cubic Cs2TlBi (Fm-3m) was studied in DFT (r2SCAN), where its crystal density equals 6.01 g/cm^3, its ΔE vs. competing phases equals 233 meV atom⁻¹ and its crystal binding energy relative to isolated atoms equals 1.65 eV per atom.

Within DFT (PBE), orthorhombic Mg5Ga2 (Ibam) is found to have an E_f of -0.1 eV per atom. Experimentally, it has a formation enthalpy of -48.53 kJ/mol (derived from measured fusion and liquid mixing enthalpies, fusion and mixing calorimetry).

triclinic MnRuBr5 (P1) was studied in r2SCAN+U+rVV10, where its calculated band gap equals 0.4 eV.

cubic Cs2KInBr6 (Fm-3m) was studied in r2SCAN+rVV10, where its magnetic moment per atom equals 0.0 μB/atom.

Within DFT (r2SCAN), ScNi2Ge (P63/mmc) is found to have a volume of 14 A^3/atom.

monoclinic CaBiF7 (P21/m) was studied in DFT (r2SCAN) (remark: the crystal is unstable), where its energy required to liberate one F2 molecule equals 1.40 eV per molecule.

Within DFT (PBE), tetragonal La3Ni2O6 (I4/mmm) is found to have an E_f of -2.5 eV per atom.

Within r2SCAN+U, rhombohedral Cs4CdNi3F12 (R-3m) is found to have a current spin polarization along the optimal direction of 0.0 %, a maximum altermagnetic spin splitting of 0.00 eV and a mean altermagnetic spin-splitting energy ⟨ΔE⟩ of 0.000 eV.

NaLiS (P213) was studied in DFT (r2SCAN), where its magnetic moment per atom equals 0.0 μB/atom.

BeThF6 (I-4) was studied in PBE0, where its volume equals 16 A^3/atom.

Within r2SCAN+rVV10, KNi4Se3 (P4/mmm) is found to have a largest atomic magnetic moment of 0.07 μB, a magnetisation μ0M of 0.03 T and an absolute spin polarisation at the Fermi level of 2 %.

Within PBE+U, rock-salt CoO (Fm-3m) is found to have a volume of 10 A^3/atom. Experiment gives it a volume of 9.71 Å³/atom (diffraction).

tetragonal LuPt4Si2 (P42/mnm) was studied in DFT (PBE), where its E_f equals -0.9 eV per atom.

monoclinic Y2ScIr (P21/c) was studied in DFT (r2SCAN), where its largest atomic magnetic moment equals 0.09 μB, its magnetisation μ0M equals 0.04 T, its absolute spin polarisation at the Fermi level equals 7 % and its energy of the lowest non-ferromagnetic order relative to the ferromagnetic state equals 14 meV per magnetic atom.

Within DFT (r2SCAN), NaLi3Pt2Bi2 (P-4m2) is found to have a magnetic moment per atom of 0.0 μB/atom.

SrPdF4 (I4/mcm) was studied in hybrid DFT (HSE06), where its calculated band gap equals 3.6 eV.

Within hybrid DFT (HSE06), hexagonal KCa(CO3)F (P-6m2) is found to have an E_f of -2.5 eV per atom.

Within DFT (r2SCAN), orthorhombic LiMgNi4B3 (C222) is found to have a magnetic moment per atom of 0.0 μB/atom.

LuHfTaO6 (C2/c) (start: r²SCAN) was studied in G0W0@r2SCAN, where its smallest direct energy gap from single-shot GW with r²SCAN orbitals and eigenvalues equals 6.21 eV and its G₀W₀/r²SCAN gap difference Eg(direct) − Eg(fundamental) equals 0.04 eV.

tetragonal CaFeSiB3 (I4/mmm) was studied in DFT (r2SCAN), where its magnetic moment per atom equals 0.0 μB/atom.

tetragonal NiFe2WN4 (I-42m) was studied in DFT (r2SCAN), where its crystal density equals 7.57 g/cm^3, its ΔE vs. competing phases equals 75 meV atom⁻¹, its crystal binding energy relative to isolated atoms equals 5.33 eV per atom and its density of states at the Fermi level equals 0.14 per eV per atom.

Within DFT (r2SCAN), PrNbO4 (C2/c) is found to have a crystal density of 6.01 g/cm^3 and a ΔE vs. competing phases of -98 meV atom⁻¹.

Within DFT-LDA, cubic LiPt2 (Fd-3m) is found to have a volume of 16 A^3/atom. Experiment gives it a volume of 18.29 Å³/atom (diffraction).

Within DD-r2SCANH with spin-orbit coupling, monoclinic Al4AsP3 (Pm) is found to have a calculated band gap of 2.7 eV.